We ran r2SCAN on AlGa2InSb4 [R3m] (uniaxial strain ∥ [0001]: +3%, transverse dimensions constant) and found that its avg. NN distance r_NN is 2.717 Å, its distance from gallium to the closest atom in its first coordination shell is 2.702 Å and its first-shell Ga bond distance (max.) is 2.709 Å.
When Ta2CO [P-6m2] is calculated with PBE, the volume per atom is 11.4 Å3/atom.
In experiments on Mg0.5Zn0.5O (alloy), the band gap is 4.5 eV (film, metastable solid solution). When ZnMgO2 [Cm] (-1.5% equibiaxial strain in (001)) is calculated with mBJ, the calculated energy band gap is 3.84 eV.
When VAlC2 [P3m1] (-2% equibiaxial strain in (0001)) is calculated with PBEsol (remark: doubtful), the strain-induced change in total energy is 12.96 meV/atom.
When zinc-blende aluminium antimonide is calculated with r2SCAN, the energy difference ΔE vs. the rock salt (B1) structure is -299.5 meV/atom.
When lead zirconate titanate 50/50 [P4mm] (-3% biaxial strain parallel to (100), zero out-of-plane strain) is calculated with PBEsol (remark: doubtful), the m_e* is 0.46 m_e.
In the lab, SnYb3O (Pm-3m) shows a volume of 22.63 Å³/atom (diffraction). We ran r2SCAN+rVV10 on SnYb3O [Pm-3m] and found that its volume per atom is 21.2 Å3/atom.
We ran PBE on CdHgZn2Te4 [Cm] (+3% uniaxial strain along [010], other dimensions held) and found that its strain-induced change in total energy is 4.976 meV/atom and its stress along the uniaxial loading direction (positive for tension) is 1.679 GPa.
When Nb2TaCN2 [Imm2] is calculated with PBEsol, the calculated energy band gap is 0.00 eV.
When MoWS3Se [P3m1] (+1.6% equibiaxial strain in (0001)) is calculated with PBE+D3(BJ), the strain-induced change in total energy is 7.407 meV/atom and the average of the two in-plane principal stresses (tension taken as positive) is 4.168 GPa.
When ZnCd3Se4 [Pm] is calculated with PET-OMAD-S (machine-learned potential) (remark: without LO-TO splitting), the highest Γ-point phonon frequency is 205 cm-1.
When TiAg3 [Pm-3m] is calculated with SevenNet-0 (machine-learned potential), the G_VRH is 21.31 GPa, the Young's modulus E in the Hill approximation is 59.30 GPa, the C11 is 109.3 GPa, the C12 is 81.86 GPa, the C44 is 28.60 GPa and the ν_H is 0.391.